Calculated properties

formula & space group & case & functional & result & experiment \\
\hline
Ni2Ga2Si & P-3m1 & - & DFT-r2SCAN & formation energy from the elements -0.40 eV per atom & - \\
La$_{2}$Pd$_{4}$Al$_{3}$ & Cmce & face: (0 1 0) & DFT-r2SCAN & E$_{surf}$ of the energetically most favourable (010) termination 0.90 J/m2; work function Φ of the (010) surface (lowest-energy termination) 2.24 eV & - \\
rock-salt VC & Fm-3m & - & DFT-r2SCAN & magnetization M 0.00 μ_B/atom & - \\
In4GeS4 & Pa-3 & P on Ge's site & the study of a defect (r²SCAN, against HSE06's band edges) & defect formation energy at mid-gap under the most favorable growth conditions -0.15 eV & - \\
EuGe2-type CaSi$_{2}$ & P$\bar{3}$m1 & - & rev-vdW-DF2 & magnetization M 0.00 μ_B/atom & - \\
Al$_{2}$GeSe & P$\bar{4}$m2 & - & r²SCAN+rVV10 & magnetization M 0.00 μ_B/atom & - \\
Mg$_{7}$Zn$_{16}$GeS$_{24}$ & Pm & gap: own, wavelength: 589, thickness: 500 & r²SCAN with independent particles and r²SCANh's gap & spread of the absorption onset energy E$_{onset}$ between polarisations 0.06 eV; absorption coefficient at 589 nm 0.00 per μm; theoretical maximum solar cell efficiency for a film 500 nm thick 3.4 %; electronic contribution to the relative permittivity at the independent-particle level 4.99; V$_{d}$ 14.9 & - \\
Zr$_{5}$BN$_{4}$ & R$\bar{3}$m & - & DFT-r2SCAN & mass per unit volume 6.91 g/cc; decomposition energy (negative if stable) 73 meV per atom; cohesive energy of the solid 7.05 eV per atom; total density of states (TDOS) at E$_{F}$ 0.29 per eV per atom & - \\
SrMg$_{5}$Ge$_{2}$ & Immm & - & DFT (LDA) & G 35 GPa; Young's modulus E 83 GPa & - \\
SrAu$_{4}$Cd$_{2}$ & I4/mmm & (211) slab & DFT-r2SCAN & vacuum work function 3.86 eV & - \\
Mg$_{3}$Ag$_{3}$Au$_{2}$ & Pmmm & - & DFT-r2SCAN & mass per unit volume 9.34 g/cc; cohesive energy of the solid 2.90 eV per atom; total density of states (TDOS) at E$_{F}$ 0.286 per eV per atom & - \\
Heusler Ru2TiSn & Fm-3m & - & DFT-r2SCAN & formation energy from the elements -0.65 eV per atom & - \\
Mn$_{2}$FeSi & F$\bar{4}$3m & - & DFT-r2SCAN & γ (most stable face and termination) 2.07 J/m2 & - \\
Ba$_{2}$PdAl & R3m & - & optB86b-vdW & formation energy from the elements -0.45 eV per atom & - \\
hcp Cd & P63/mmc & no spin & DFT-r2SCAN & formation energy from the elements -0.01 eV per atom & Cd (α): formation enthalpy = -0.14 kcal/mol (298 K, relative to γ-Cd) \\
Si4SeS3 & P-1 & - & r²SCAN+D4 & formation energy from the elements -0.09 eV per atom & - \\
Fe$_{3}$Co$_{4}$Ge$_{2}$ & P$\bar{3}$m1 & (01$\bar{1}$3) slab & RPBE & surface energy γ 1.57 J/m2 & - \\
CdInSbTe & R3m & (11$\bar{2}$0) slab, sites: 1 & the study of adsorption in the RPA (on RPBE's orbitals and r²SCAN's structures) & hydrogen adsorption energy in the random phase approximation 0.86 eV & - \\
3R-CuAlO$_{2}$ & - & - & r²SCAN+rVV10 & G 89 GPa; Young's modulus E 231 GPa & - \\
alpha-MgSO$_{4}$ & - & - & DFT-r2SCAN & atomic volume 11.0 Å3/atom & volume = 10.96 Å³/atom (4 K, diffraction) \\
Tm$_{5}$Rh$_{4}$Ge$_{10}$ & P4/mbm & - & DFT-r2SCAN & mass per unit volume 9.35 g/cc; decomposition energy (negative if stable) -7 meV per atom; total density of states (TDOS) at E$_{F}$ 0.34 per eV per atom & - \\
Sr$_{2}$La$_{2}$CoFeO$_{8}$ & Amm2 & - & DFT-r2SCAN & mass per unit volume 6.33 g/cc; decomposition energy (negative if stable) -2 meV per atom; cohesive energy of the solid 5.91 eV per atom & - \\
Co$_{5}$B$_{2}$P & I4/mcm & - & r²SCAN+rVV10 & atomic volume 9.0 Å3/atom & - \\
Zn$_{7}$Mo$_{6}$O$_{24}$ & P$\bar{1}$ & - & r²SCAN+U & formation energy from the elements -1.82 eV per atom & - \\